First-principles data

| Compound | Symmetry | Case | Method | Volume [Å³/atom] | measured |
|---|---|---|---|---|---|
| Na2Li2OTe | R3m, no. 160 | - | MACE-MPA-0 (machine-learned potential) | 20.0 | - |
| Cu3GaN | Pm-3m, no. 221 | - | DFT (PBEsol) | 12.0 | - |
| Cd2Hg2S3Se | P3m1, no. 156 | - | Stillinger-Weber (force field) | 25.7 | - |
| monoclinic tungstic oxide | P21/c, no. 14 | - | DFT (PBE) | 14.4 | volume = 13.22 Å³/atom (diffraction) |
| PbZnSe2 | P-6m2, no. 187 | - | rev-vdW-DF2 | 30.9 | - |
| cobalt monogermanide | Pm-3m, no. 221 | - | rev-vdW-DF2 | 12.5 | - |
| TaW4C5 | P-6m2, no. 187 | +1.5% isotropic strain within the (0001) plane | DFT (PBEsol) | 10.8 | - |
| Sr5Mn4CO13 | Pm, no. 6 | - | PBE+U | 13.3 | - |
| B2 LaZn | - | - | PET-OMat-S (machine-learned potential) | 26.6 | volume = 26.37 Å³/atom (diffraction) |
| La2AlGaO6 | R-3, no. 148 | under an applied pressure of 15 GPa | DFT (PBE) | 10.8 | - |
| Te3MoO12 | Pmm2, no. 25 | - | DFT (r2SCAN) | 13.4 | - |
| GaIn5N6 | P3m1, no. 156 | - | GFN1-xTB (tight binding) | 16.6 | - |